First-principles data

Q: What does PBEsol give for Al6P5As in P-4m2, #115 (P = 4 GPa) (remark: doubtful)?
A: The static dielectric constant is 10.5.

Q: What does SevenNet-0 (machine-learned potential) give for Sc8P3I3 in C2/m (-0.5% uniaxial strain along [001])?
A: The volume is 24.1 Å³ per atom.

Q: What does PBEsol give for CoSe in P63/mmc, #194 (remark: without LO-TO splitting)?
A: The highest zone-center phonon frequency is 252 cm⁻¹.

Task: estimate the PBE result for ScIn2AlO6 in Cm, #8.
Answer: lattice constant a 13.11 Å, lattice constant b 3.272 Å, lattice constant c 6.249 Å, density 5.042 g/cm³, mean distance to the nearest neighbour 1.957 Å and β of the conventional cell 102.4 °

Task: estimate the PET-OMat-S (machine-learned potential) result for B1 PbSe ((001) in-plane biaxial strain of +1.6%) (remark: without LO-TO splitting).
Answer: highest zone-center phonon frequency 29 cm⁻¹
Experimentally, unstrained PbSe (Fm-3m) has a zone-centre TO phonon of 44 cm⁻¹ (300 K).

Task: estimate the PET-OMAD-S (machine-learned potential) result for a sheet of Sb2Se2Te (+1.5% biaxial strain in its plane).
Answer: energy relative to the unstrained cell 2.541 meV/atom and mean in-plane stress, positive in tension 0.918 N/m

Task: estimate the PET-OMat-S (machine-learned potential) result for IrNi7Si8 in Cm, #8 (P = 4 GPa).
Answer: volume 12.2 Å³ per atom

Task: estimate the PBE result for Na3TaNb2O9 in P-3m1.
Answer: theoretical smallest direct gap 2.018 eV

Task: estimate the PBE0@PBE result for HfSnSe4 in I-4.
Answer: theoretical smallest direct gap 2.742 eV

Task: estimate the PBEsol result for dhcp Co.
Answer: density of states within about 0.2 eV of the Fermi level 0.894 states/eV per atom, mean Fermi velocity 3.321 10⁵ m/s, spin polarisation near the Fermi level -63.58 % and largest spin moment on one atom 1.659 μB
In experiments on Co (phase not stated), the ordered moment is 1.71 μB (for Co, spin moment, 3d plus 4s, neutron diffraction).

Task: estimate the PBE result for YAlO3 in C2/m, #12.
Answer: mean distance from the Y site to its first shell of neighbours 2.277 Å

Q: What does LDA give for TiMo4Cr3N8 in P3m1, #156 (P = 4 GPa)?
A: The density of states within about 0.4 eV of the Fermi level is 0.553 states/eV per atom.

Q: What does PBE give for ZrPt3Si3Ge in Pm, #6 ((001) in-plane biaxial strain of +1%)?
A: The theoretical band gap is 0.00 eV.

Task: estimate the revTPSS result for Ba in P63/mmc, #194.
Answer: volume 62.5 Å³ per atom
As measured, Ba (Im-3m) has a volume of 63.44 Å³/atom (300 K, diffraction).

Task: estimate the WC result for PdMnSb in I-4m2 (remark: not the ground state; doubtful: it includes the strain energy of another functional's geometry).
Answer: formation energy -0.14 eV per atom

Q: What does r2SCAN give for GeCSi10 in Cm, #8 (+2.25% shear, axes [010] and [001])?
A: The lowest optical phonon at the zone centre (negative if imaginary) is 111.4 cm⁻¹.

Q: What does r2SCAN give for a sheet of GeTe?
A: The ionization potential is 4.05 eV.

Q: What does r2SCAN+rVV10 give for Sb2O5 in P21/c, #14 (P = 2.5 GPa)?
A: The volume is 11.2 Å³ per atom.
Experiment gives Sb2O5 (C2/c) at ambient pressure a volume of 11.37 Å³/atom (diffraction).

Task: estimate the PBE result for ε-Ti2N in P42/mnm (-0.5% biaxial strain in the (001) plane).
Answer: strain normal to the (001) plane 0.245 %

Q: What does PBEsol give for NbSF2 in P4/mmm (-4.5% biaxial strain in the (001) plane, other dimensions held)?
A: The lowest optical phonon at the zone centre (negative if imaginary) is 156.1 cm⁻¹.

Task: estimate the HSE06 result for Al4Se3S in P3m1.
Answer: theoretical band gap 1.85 eV

Q: What does PET-MAD-S 1.6 (machine-learned potential) give for LaPtSb in P-6m2, #187 (remark: without LO-TO splitting)?
A: The highest zone-center phonon frequency is 184 cm⁻¹.

Q: What does WC give for rock salt CsBr?
A: The formation energy is -1.91 eV per atom.
In experiments on CsBr (Pm-3m), the formation enthalpy is -400 kJ/mol (298 K).

Task: estimate the PBE+U result for MnZnNi4O8 in F-43m, #216.
Answer: net magnetic moment 0.64 μB per atom

Task: estimate the r2SCAN result for Ga3AsP2O12 in C2.
Answer: shortest distance from O to its first shell of neighbours 1.532 Å and longest distance from O to its first shell of neighbours 1.834 Å

Task: estimate the PBEsol result for InB2N3 in P3m1, #156 (uniaxially strained by -3.6% along [0001], zero transverse strain).
Answer: mean distance to the nearest neighbour 1.594 Å, shortest distance from B to its first shell of neighbours 1.435 Å and longest distance from B to its first shell of neighbours 1.714 Å

Task: estimate the PET-OMat-S (machine-learned potential) result for RuCoNiSi6 in P3m1, #156.
Answer: lowest optical phonon at the zone centre (negative if imaginary) 81.54 cm⁻¹

Q: What does revPBE give for Ge7Si in Amm2 (+6.75% shear strain between [001] and [100])?
A: The energy relative to the unstrained cell is 17.67 meV/atom and the shear stress is 3.542 GPa.

Q: What does LDA (VWN) give for IrAl5 in C2/m?
A: The density of states within about 0.2 eV of the Fermi level is 0.334 states/eV per atom.

Q: What does PET-MAD-S 1.6 (machine-learned potential) give for Ba2PbZr3O9 in P4/mmm?
A: The volume is 14.7 Å³ per atom.

Q: What does r2SCAN give for Ba2LaCu2TlO7 in Pmm2 (-0.5% uniaxial strain along [001])?
A: The lattice constant a is 3.913 Å, the lattice constant b is 12.66 Å, the lattice constant c is 3.914 Å, the density is 7.341 g/cm³, the mean distance to the nearest neighbour is 2.172 Å and the shortest distance from Ba to its first shell of neighbours is 2.621 Å.

Q: What does MACE-MPA-0 (machine-learned potential) give for ordered Ta0.25Nb0.75P in P1, #1 (ordering with P1 symmetry, 50% of pairs unlike)?
A: The bulk modulus is 207 GPa.